Computed values

According to PBE+D3(BJ), ordered Mo₀.₅W₀.₅S₂ [#187] (+2% (0001) biaxial strain, out-of-plane dimension fixed) has a theoretical direct gap Eg,dir of 1.330 eV. When unstrained Mo0.5W0.5S2 (alloy, P63/mmc) is measured, the smallest direct gap is 1.85 eV (photoluminescence).
At the PET-OMat-S (machine-learned potential) level, ordered TiSi₀.₇₅Ge₀.₂₅ [#10] shows a lowest Γ-point phonon frequency excluding acoustic modes (imaginary reported as negative) of 81.16 cm-1.
At the RPBE level, ordered Ba₀.₅Sr₀.₅TiO₃ [#99] (under uniaxial strain of +1.2% in the [100] direction) shows a strain energy of 0.994 meV per atom and a stress along the uniaxial loading direction (positive for tension) of 2.069 GPa.
At the PBE level, O₆PbSrTiZr [#25] shows a theoretical direct gap Eg,dir of 2.828 eV.
At the HSE06 level, perovskite BaZrS3 [Pnma] shows a theoretical direct gap Eg,dir of 1.598 eV. Experimentally, it has a band gap of 1.73 eV (perovskite, direct, UV-Vis and photoluminescence).
At the PBE level, GaHO₂ [#198] shows a mass density of 5.450 g/cm^3, an avg. NN distance rNN of 1.383 angstrom, a unit cell dimension a of 5.003 angstrom and a smallest separation between any gallium atom and another atom of 2.013 angstrom. Measurements on GaHO2 (orthorhombic, Pnma) find a density of 5.2 g/cm³.
At the PBEsol level, Ca₂O₆SnTi [#123] (remark: doubtful) shows an average electron effective mass of 0.63 mₑ.
At the PBE level, GeSiN2O [P21] (+2% biaxial strain in the (100) plane) shows a unit cell dimension a of 5.369 angstrom, a b of 5.127 angstrom, a cell parameter along the c axis of 5.537 angstrom, a mass density of 3.543 g/cm^3, an avg. NN distance rNN of 1.714 angstrom and a shortest bond length from O to its first coordination sphere of 1.643 angstrom.
At the PBE level, InGa3Al2P6 [P-4m2] (remark: doubtful: it includes the strain energy of another functional's geometry) shows a formation energy from the elements of -0.47 eV atom⁻¹.
According to LDA, Ge₂Se₃Sn [#12] (+2.25% biaxial strain parallel to (010)) has a volume per atom of 23.3 Å^3/atom.
At the MACE-MPA-0 (machine-learned potential) level, ordered Sn₀.₁₂₅Si₀.₃₇₅Ge₀.₅ [#8] (46% unlike-species pairs, Cm ordering) shows a formation energy from the elements of 0.06 eV atom⁻¹.
According to WC, Y2O3 [R-3c] (-1.6% biaxial strain in the (11-20) plane) has a volume per atom of 14.1 Å^3/atom. Experimentally, unstrained Y2O3 (Ia-3) has a volume of 15.07 Å³/atom (298 K, diffraction).
According to SCAN, ordered In₀.₂₅Al₀.₇₅N [#6] has a direction-averaged hole mass mh (harmonic mean) of 0.754 mₑ.
At the PBEsol level, LiNbO₂S [#9] (+1.5% biaxial strain parallel to (001)) shows a strain energy of 2.409 meV per atom and an average in-plane stress (tensile positive) of 2.121 GPa.
According to AM05, ordered Cd₀.₇₅Hg₀.₂₅Se [#166] (remark: doubtful: it includes the strain energy of another functional's geometry) has a formation energy from the elements of -0.35 eV atom⁻¹.
According to GW (G0W0@PBE), zinc-blende MgTe has a theoretical direct gap Eg,dir of 3.576 eV. In the lab, it shows a band gap of 3.6 eV.
According to PET-OMat-S (machine-learned potential), Co₄RuSi₁₀ [#12] (remark: without LO-TO splitting) has a maximum zone-center phonon frequency (no LO-TO splitting) of 416 cm-1.
According to rev-vdW-DF2, 1T-Se₂Ti (-1% biaxial strain parallel to (0001)) has a lowest Γ-point phonon frequency excluding acoustic modes (imaginary reported as negative) of 138.6 cm-1.
At the PBE level, ordered Hf₀.₅Ti₀.₅Si₀.₅Ge₀.₅ [#47] shows a mass density of 8.015 g/cm^3, an avg. NN distance rNN of 2.699 angstrom, a unit cell dimension a of 3.809 angstrom, a b of 3.826 angstrom, a cell parameter along the c axis of 4.650 angstrom and a mean distance between the hafnium site and the 12 closest atoms of 2.905 angstrom.
At the PBEsol level, Ba₂GaO₆Sb [#123] shows an incompressibility of 143 GPa.
According to PBEsol, GeTiW [#189] (-1% biaxial strain parallel to (11-20)) has a volume per atom of 15.3 Å^3/atom.
According to LDA, A15 AuZr₃ [#223] has an average DOS within approximately ±0.2 eV of the Fermi level of 1.056 states/eV per atom.
According to HSE06@PBE, MgZnTe2 [R3m] (-1.5% uniaxial strain along [11-20]) has a theoretical direct gap Eg,dir of 2.138 eV.
At the PBEsol level, a 2D sheet of GeS₂Sb₂Te₂ shows a theoretical direct gap Eg,dir of 0.213 eV.
According to WC, Ag2VNbO6 [Fm-3m] has a direction-averaged hole mass mh (harmonic mean) of 1.589 mₑ.
At the PBEsol level, RuFe2Ni [P4/mmm] (+2% uniaxial strain along [001]) shows an average DOS within approximately ±0.2 eV of the Fermi level of 1.388 states/eV per atom, an average Fermi velocity of 2.100 10⁵ m/s, a spin polarisation near the Fermi level of -18.06 %, a maximum local spin moment of 2.301 Bohr magnetons, a strain energy of 3.138 meV per atom and a stress along the uniaxial loading direction (positive for tension) of 3.314 GPa.
At the PET-OMat-S (machine-learned potential) level, ordered Ge₀.₁₂₅Si₀.₈₇₅C [#156] (under uniaxial strain of -0.75% in the [0001] direction) shows a strain energy of 0.986 meV per atom and a stress along the uniaxial loading direction (positive for tension) of -3.924 GPa.
At the LDA level, ordered PtGe₀.₁₂₅Si₀.₈₇₅ [#8] shows an average DOS within approximately ±0.4 eV of the Fermi level of 0.265 states/eV per atom.
According to PBEsol, rhombohedral GeTe (-1% biaxial strain parallel to (11-20)) has a theoretical band-gap energy of 0.24 eV. As measured, unstrained GeTe (distorted rock salt, R3m) has a band gap of 0.6 eV.
At the LDA level, Al₃B₅N₈ [#156] (P = 2 GPa) shows an average DOS within approximately ±0.4 eV of the Fermi level of 0.177 states/eV per atom.
At the PBE level, GaO₃Sc [#155] shows an average electron effective mass of 0.42 mₑ.
According to PBE+D3(BJ), GaSe₄Ta [#10] (under uniaxial strain of +3% in the [001] direction) has a longest Ta–X distance (X = first-shell neighbor) of 2.618 angstrom and an average strain perpendicular to the loading direction of -0.692 %.